{"compound": "LaAg2In", "space_group": "Fm-3m, #225", "system": "biaxial ε∥ = +1.5%, (110) plane", "method": "GGA-PBEsol", "V/N [Å^3/atom]": 23, "observed": "unstrained LaAg2In (Fm-3m): volume 22.90 Å³/atom (diffraction)"}
{"compound": "NbNiSi4", "space_group": "R-3m, #166", "method": "PET-OMat-S (machine-learned potential)", "V/N [Å^3/atom]": 15}
{"compound": "Pt3IrSi4", "space_group": "Pm, #6", "method": "LDA", "V/N [Å^3/atom]": 14}
{"compound": "La2PbSnO6", "space_group": "R-3, #148", "method": "PBE+U", "V/N [Å^3/atom]": 17}
{"compound": "ordered GeS0.8Se0.2", "space_group": "Immm, #71", "method": "LDA", "V/N [Å^3/atom]": 19}
{"compound": "RbK3VO4", "space_group": "P-1, #2", "method": "PBE+U", "V/N [Å^3/atom]": 20}
{"compound": "TiHf", "space_group": "Pmm2", "method": "GGA-PBEsol", "V/N [Å^3/atom]": 19}
{"compound": "Zr3V2CN4", "space_group": "R-3m, #166", "method": "PET-OMat-S (machine-learned potential)", "V/N [Å^3/atom]": 11}
{"compound": "Co2NiSi6", "space_group": "C2/m, #12", "system": "Immm ordered phase", "method": "GGA-PBEsol", "V/N [Å^3/atom]": 13}
{"compound": "HfNb2V3N6", "space_group": "P3m1, #156", "system": "+1% strain applied along the [11-20] axis", "method": "SevenNet-0 (machine-learned potential)", "V/N [Å^3/atom]": 10}
{"compound": "Cd5HgTe6", "space_group": "P3m1, #156", "method": "PET-OMat-S (machine-learned potential)", "V/N [Å^3/atom]": 36}
{"compound": "Ta2Nb2C3Si", "space_group": "R3m, #160", "system": "-0.75% strain applied along the [0001] axis", "method": "LDA", "V/N [Å^3/atom]": 12}
{"compound": "PdCuAl4", "space_group": "P4/mmm, #123", "method": "PET-OMat-S (machine-learned potential)", "V/N [Å^3/atom]": 17}
{"compound": "In2GaSb3", "space_group": "P3m1, #156", "system": "biaxial ε∥ = +2%, (0001) plane", "method": "LDA", "V/N [Å^3/atom]": 33}
{"compound": "ferroelectric LiNbO3", "space_group": "R3c, #161", "method": "PET-MAD-S 1.6 (machine-learned potential)", "V/N [Å^3/atom]": 11, "observed": "volume 10.62 Å³/atom (300 K, diffraction)"}
{"compound": "Cu2TlSe2", "space_group": "I4/mmm, #139", "method": "SevenNet-l3i5 (machine-learned potential)", "V/N [Å^3/atom]": 22}
{"compound": "PbGeSi14", "space_group": "P-42m, #111", "method": "GFN1-xTB (tight binding)", "V/N [Å^3/atom]": 23}
{"compound": "PtNiCu2Al4", "space_group": "Pmmm, #47", "method": "GGA-PBEsol", "V/N [Å^3/atom]": 13}
{"compound": "ordered In0.5Ga0.5AlO3", "space_group": "R3, #146", "system": "+3% strain applied along the [1-100] axis", "method": "GGA-PBE", "V/N [Å^3/atom]": 10}
{"compound": "HfGeO4", "space_group": "Pmn2_1, #31", "method": "GGA-PBEsol", "V/N [Å^3/atom]": 11, "observed": "HfGeO4 (I41/a): volume 10.34 Å³/atom (diffraction)"}
{"compound": "CrReS4", "space_group": "P2/m, #10", "method": "GGA-PBE", "V/N [Å^3/atom]": 15}
{"compound": "WGeSiO6", "space_group": "P2", "system": "at 9 GPa", "method": "rev-vdW-DF2", "V/N [Å^3/atom]": 13}
{"compound": "Cr", "space_group": "I-43m, #217", "method": "MEAM (force field)", "V/N [Å^3/atom]": 12, "observed": "Cr (Im-3m): volume 11.99 Å³/atom (diffraction)"}
{"compound": "HgTe", "space_group": "P3_221, #154", "method": "rev-vdW-DF2", "V/N [Å^3/atom]": 32, "observed": "HgTe (F-43m): volume 33.70 Å³/atom (diffraction)"}
{"compound": "ordered HfSnS3.5Te0.5", "space_group": "Cm, #8", "system": "pressure: 2 GPa", "method": "PET-OMAD-S (machine-learned potential)", "V/N [Å^3/atom]": 23}
{"compound": "Cr4C3N", "space_group": "Pm-3m, #221", "method": "GGA-PBEsol", "remark": "not the ground state", "V/N [Å^3/atom]": 8}
{"compound": "beta-quartz GeO2", "space_group": "P6222", "system": "at 3 GPa", "method": "PET-OMat-S (machine-learned potential)", "V/N [Å^3/atom]": 16, "observed": "GeO2 (P42/mnm) at ambient pressure: volume 9.26 Å³/atom (diffraction)"}
{"compound": "Pb3Zr2TiO9", "space_group": "Amm2, #38", "method": "GGA-PBE", "V/N [Å^3/atom]": 14}
{"compound": "MoSeTe", "space_group": "P-6m2, #187", "method": "r2SCAN+rVV10", "V/N [Å^3/atom]": 23}
{"compound": "GaB4N3P2", "space_group": "R3m", "method": "GFN1-xTB (tight binding)", "V/N [Å^3/atom]": 10}
{"compound": "layered hexagonal AlN", "space_group": "P6_3/mmc, #194", "method": "r²SCAN", "V/N [Å^3/atom]": 10, "observed": "AlN (P63mc): volume 10.43 Å³/atom (diffraction)"}
{"compound": "ZrCu", "space_group": "Pm-3m", "method": "rVV10", "V/N [Å^3/atom]": 18}